Simulation summary

| formula | symmetry | observed | theory | remark | enthalpy of formation [eV atom⁻¹] |
|---|---|---|---|---|---|
| Al₄AsPSb₂ | Pm, monoclinic | - | PBE+D3 | - | -0.34 |
| Rb₆OBr₄ | R3̄c, rhombohedral | - | GGA-PBEsol | - | -1.65 |
| CdZn3O4 | R3m | - | GGA-PBEsol | - | -1.33 |
| V₂Se₅ | I4/mmm, tetragonal | - | DFT-LDA | doubtful: it includes the strain energy of another functional's geometry | -0.10 |
| Ti₂InC MAX phase | - | - | SevenNet-l3i5 (machine-learned potential) | - | -0.73 |
| HfSiGe₂ | P3m1, trigonal | - | GGA-PBE | - | 0.29 |
| SnSi₅ | P6̄m2, hexagonal | - | r²SCAN | - | 0.12 |
| ZrTi2NbN4 | Cmmm | - | GGA-PBE | - | -1.57 |
| RbKNb₂O₆ | P4/mmm, tetragonal | - | r²SCAN | - | -2.72 |
| half-Heusler ZrCoAs | - | - | r²SCAN | - | -0.92 |
| YInAlN₃ | Imm2, orthorhombic | - | RPBE | doubtful: it includes the strain energy of another functional's geometry | -0.51 |
| Sr3MnGaO6 | C2/c | - | PBE+U | - | -2.70 |
| CsBaI₃ | Pnma, orthorhombic | - | PET-OMat-S (machine-learned potential) | - | -1.85 |
| InP | P6̄m2, hexagonal | InP (F-43m): formation enthalpy = -75 kJ/mol (298 K, thermochemical tables) | GGA-PBEsol | - | 0.14 |
| YTe | F-43m | - | GGA-PBE | - | -0.89 |
| Li6Cr2MnF18 | P-3m1 | - | PBE+U | - | -2.91 |
| BaSnHf2O6 | P4/mmm | - | GGA-PBEsol | - | -3.01 |
| AgCoSn | I4/mmm, tetragonal | - | PET-OMat-S (machine-learned potential) | - | 0.20 |
| LaGaTe₂H₂ | Pmm2, orthorhombic | - | PET-MAD-S 1.6 (machine-learned potential) | - | -0.44 |
| Li4Au3Cu3Ge2 | Cm | - | PET-MAD-S 1.6 (machine-learned potential) | - | -0.23 |
| AlIn3Sb4 | Cm | - | PW91 | doubtful: it includes the strain energy of another functional's geometry | -0.14 |
| ZrPtSb2Br2 | Pm | - | PET-OMat-S (machine-learned potential) | doubtful: it includes the strain energy of another functional's geometry | -0.57 |
| In₄PSb₃ | P3m1, trigonal | - | PBE+D3(BJ) | - | -0.04 |
| Pt₄CoAl₃ | P3m1, trigonal | - | GGA-PBE | doubtful: it includes the strain energy of another functional's geometry | -0.53 |
| CrFe₂ | Fmmm, orthorhombic | - | GGA-PBEsol | - | 0.03 |
| VPt₃SSe₇ | P3m1, trigonal | - | GGA-PBE | doubtful: it includes the strain energy of another functional's geometry | -0.43 |
| CdCu₃S₄ | P4mm, tetragonal | - | SevenNet-l3i5 (machine-learned potential) | doubtful: it includes the strain energy of another functional's geometry | -0.02 |
| BaLaSi₄ | P2/m, monoclinic | - | GGA-PBEsol | - | -0.51 |
| Y2Sc3AlN6 | P3m1 | - | r²SCAN | doubtful: it includes the strain energy of another functional's geometry | -1.91 |
| HfGeN₂ | P4/nmm, tetragonal | - | DFT-LDA | doubtful: it includes the strain energy of another functional's geometry | -1.16 |
| Mo₃AlC₂ MAX phase | - | - | PET-OMAD-S (machine-learned potential) | - | -0.13 |
| NbWSi₄ | Amm2, orthorhombic | - | GGA-PBE | - | -0.17 |